r2SCAN+D3(BJ) run on C52H62Si2 [P-1], at 1.5 GPa finished: atomic volume = 8.3 Å^3/atom [observed: C52H62Si2 (P-1) at ambient pressure: volume 9.86 Å³/atom (296 K, diffraction)]
mBEEF run on Co1 Ge2 Ru1 Ti2 [Pmc21] finished: atomic volume = 14.1 Å^3/atom